Simulation summary

crystal	symmetry	case	functional	mean atomic volume [A^3/atom]	expt.
ordered In0.5Al1.5S3	#8	-	r²SCAN	20.2	-
C14 Zn2Ti	#194	under biaxial strain of +3% in the (0001) plane	PET-OMat-S (machine-learned potential)	15.8	unstrained Zn2Ti (P63/mmc): volume 15.19 Å³/atom (diffraction)
copper (Cu)	-	P = 1.5 GPa	LDA	10.8	Cu (Fm-3m) at ambient pressure: volume 11.50 Å³/atom (diffraction)
Ge2SiN4	#122	under biaxial strain of -2.4% in the (001) plane	PET-OMat-S (machine-learned potential)	10.7	-